- MgZn₂S₂Se [Imm2], same cell size and shape as CdZn₂S₂Se: HSE06@PBE calculated bandgap 3.0 eV
- W4BTe [I-4m2]: r²SCAN+rVV10 calculated bandgap 0.0 eV
- wurtzite beryllium monoxide, +3.38% [0001]/[112̄0] shear strain: GW (G0W0@PBE) calculated bandgap 10.3 eV [experiment: unstrained BeO (wurtzite, P63mc): band gap = 10.6 eV]
- WMoS3Te [P3m1], -3% biaxial strain in the (0001) plane: HSE06 hybrid DFT calculated bandgap 1.0 eV
- GeSb2SeTe3 [R3m], -0.8% biaxial strain in the (0001) plane: DFT (PBE) calculated bandgap 0.0 eV
- AgIn₂Sn₂ [Fmm2], under 4 GPa pressure: BLYP calculated bandgap 0.0 eV
- TaNbSeSTe₂ [P3m1], under 4 GPa pressure: rev-vdW-DF2 calculated bandgap 0.0 eV
- Si₆Ge₃CSn₂ [P1], +2% (010) biaxial strain: PW91 calculated bandgap 0.0 eV
- HfSnS4 [P-3m1], +2.4% biaxial strain in the (0001) plane: PBE0 calculated bandgap 2.4 eV
- W2SSe3 [P-3m1]: HSE06@PBE calculated bandgap 1.0 eV
- Co₂NiSi₆ [I4/mmm], +1% [100] uniaxial strain: DFT (PBE) calculated bandgap 0.0 eV
- Ag₃Cu₂NiSn₂ [Pmm2], biaxially strained by -2.25% in the (001) plane, cell otherwise fixed: r²SCAN+rVV10 calculated bandgap 0.0 eV
- B₃NP₂ [Imm2]: DFT-LDA calculated bandgap 0.6 eV
- Hg₂Zn₂S₃Se [P3m1]: r2SCAN meta-GGA calculated bandgap 0.7 eV
- InAlO3 [R3], +1.5% biaxial strain in the (0001) plane: HSE06@PBE calculated bandgap 3.8 eV
- ordered Ba₀.₅Sr₀.₅Al₄ [Cmmm], -1.6% [100] uniaxial strain: HSE06 hybrid DFT calculated bandgap 0.0 eV
- InNiBr₃ [Pnma]: DFT (PBE) (remark: doubtful: so small a gap may close between the k-points) calculated bandgap 0.1 eV
- InGaAl₂O₆ [R3], R3 chemical order, 25% hetero-pairs: DFT-LDA calculated bandgap 3.2 eV
- ordered Sn₀.₂Ge₀.₄Si₀.₄ [R3m], biaxially strained by -3.6% in the (0001) plane, cell otherwise fixed: WC calculated bandgap 0.0 eV
- zirconium(IV) molybdate, atomically thin sheet, under an in-plane biaxial strain of +0.5%: HSE06@PBE calculated bandgap 5.1 eV
- NiO [Fm-3m], -1.2% biaxial strain in the (001) plane: PBE+U (remark: not the ground state) calculated bandgap 2.3 eV [experiment: unstrained NiO (rocksalt (cubic), Fm-3m): band gap = 4.3 eV]
- TiNbWN₃ [Imm2]: DFT-LDA calculated bandgap 0.0 eV
- titanium orthosilicate [I4₁md]: vdW-DF2 calculated bandgap 1.6 eV
- Ge₂ZrSnO₆ [I4mm], under 6 GPa pressure: HSE06@PBE calculated bandgap 2.6 eV